According to DFT (LDA), monoclinic MgMoSe4 in #15 (ε_biax = +3% in the (010) plane) has a volume of 23.7 Å³ per atom.

At the DFT-r2SCAN level, tetragonal Cs2GaCl5 in #107 shows a volume of 34.7 Å³ per atom.

At the DFT-HSE06 level, L12 TaCo3 shows a volume of 11.5 Å³ per atom. As measured, it has a volume of 12.36 Å³/atom (diffraction).

At the HISS level, trigonal Cd3ZnS4 in #156 shows a volume of 23.7 Å³ per atom.

According to DFT-PBEsol, trigonal NaLi2YAs2 in #164 has a volume of 18.6 Å³ per atom.

According to PET-MAD-S 1.6 (machine-learned potential), hexagonal Cs2CdHgSb2 in #187 has a volume of 40.9 Å³ per atom.

According to DFT (LDA), rock-salt scandium nitride (under uniaxial strain of +4.5% in the [111] direction) has a volume of 11.2 Å³ per atom. When unstrained ScN (Fm-3m) is measured, the volume is 11.46 Å³/atom (diffraction).

At the PET-MAD-S 1.6 (machine-learned potential) level, tetragonal MgY2Ag in #123 shows a volume of 25.8 Å³ per atom.

At the DFT-PBEsol level, rhombohedral B4P2AsSb in #160 (3 GPa) shows a volume of 13.3 Å³ per atom.

At the PET-OMat-S (machine-learned potential) level, MgMnPt4Au2N2 in I4/mmm (remark: not the ground state) shows a volume of 14.5 Å³ per atom.

At the DFT-r2SCAN level, cubic Ti3Ge in #221 shows a volume of 16.0 Å³ per atom.

According to HISS, Cr7Ge in Pm-3 (-0.5% biaxial strain in the (001) plane) has a volume of 11.2 Å³ per atom.

According to DFT (LDA), triclinic Cd2SnGeBr8 in #2 has a volume of 28.4 Å³ per atom.

At the DFT-PBEsol level, rhombohedral Cd2HgZnS4 in #160 shows a volume of 23.4 Å³ per atom.

At the BEEF-vdW level, monoclinic Cu2CdSiSTe3 in #8 shows a volume of 26.9 Å³ per atom.

At the DFT-r2SCAN level, monoclinic SrCu2Ga in #12 shows a volume of 20.7 Å³ per atom. When SrCu2Ga (R-3m) is measured, the volume is 20.96 Å³/atom (diffraction).

At the DFT-PBEsol level, α-tin in #227 (ε_biax = -1.2% in the (001) plane) shows a volume of 34.4 Å³ per atom. Experiment gives unstrained Sn (Fd-3m) a volume of 34.19 Å³/atom (diffraction).

According to DFT-r2SCAN, Ir3Ni in R-3m (remark: doubtful) has a volume of 13.4 Å³ per atom.

At the DFT-HSE06 level, rhombohedral In4AlP5 in #160 shows a volume of 24.6 Å³ per atom.

At the r2SCAN+SOC level, monoclinic Si4GeSn3 in #3 (under uniaxial strain of -1.2% in the [001] direction) shows a volume of 25.4 Å³ per atom.

According to r2SCAN-L, Zr3RuCd2 in P4/mmm has a volume of 20.4 Å³ per atom.

According to SevenNet-l3i5 (machine-learned potential), orthorhombic K2P2SO5 in #44 has a volume of 22.1 Å³ per atom.

According to r2SCAN+rVV10, Lu2O2Se in P-3m1 has a volume of 16.0 Å³ per atom.

According to r2SCAN+D3(BJ)-ATM, Ag2ZnSiS4 in I-42m has a volume of 20.5 Å³ per atom.

At the DFT-HSE06 level, tetragonal CaHfN2 in #141 shows a volume of 12.9 Å³ per atom.

At the DFT-PBEsol level, cubic CrIr3 in #221 (under uniaxial strain of +1% in the [111] direction) shows a volume of 13.6 Å³ per atom.

At the DFT-r2SCAN level, La2Ru2GeSi in P4mm (at 4 GPa) shows a volume of 20.8 Å³ per atom.

According to MACE-MPA-0 (machine-learned potential), cubic HfAgCu4 in #216 has a volume of 14.1 Å³ per atom.

According to Tersoff (force field), β-cristobalite SiO2 in I-42d (+1.5% biaxial strain in the (110) plane) has a volume of 16.1 Å³ per atom. Experimentally, unstrained SiO2 (P3221) has a volume of 13.03 Å³/atom (diffraction).

At the DFT-HSE06 level, orthorhombic Pb3ZnSTe3 in #38 shows a volume of 32.4 Å³ per atom.

At the DFT-r2SCAN level, monoclinic Hf5ZrGa3N3 in #8 shows a volume of 15.5 Å³ per atom.

At the DFT-r2SCAN level, triclinic Hg2MnZnS2Se2 in #1 (ε_biax = -1.5% in the (001) plane) shows a volume of 24.3 Å³ per atom.